We ran hybrid DFT (HSE06) on a (11$\bar{2}$0)-oriented surface of ZrTa$_2$WC$_4$ in R3m (d$_{slab}$ = 4.7 Å) and found that its computed band gap is 0.00 eV.
When BaSrTlInI6 in R3 is calculated with hybrid DFT (HSE06), the computed band gap is 3.79 eV.
When bulk Nb5Se4 (I4/m) is measured, the band gap is 0 eV (a metal, no gap). When the (110) surface of Nb5Se4 in I4/m (7.0 Å film) is calculated with HSE03, the computed band gap is 0.00 eV.
When RbSbTe2 in R3m is calculated with HISS, the computed band gap is 1.25 eV.
We ran DFT (LDA) on MgPSe$_3$ in R$\bar{3}$ and found that its computed band gap is 1.98 eV.
When a (110)-oriented surface of AgHS in Ama2 (d$_{slab}$ = 4.3 Å) is calculated with HSE12s, the computed band gap is 3.76 eV.
When a (101)-oriented surface of Sc$_5$IrPt$_4$ in P4/mmm (d$_{slab}$ = 12.8 Å) is calculated with vdW-DF-cx, the computed band gap is 0.00 eV.
We ran r²SCAN+rVV10 on Cs$_3$BiTe$_3$ in R3m and found that its computed band gap is 1.22 eV.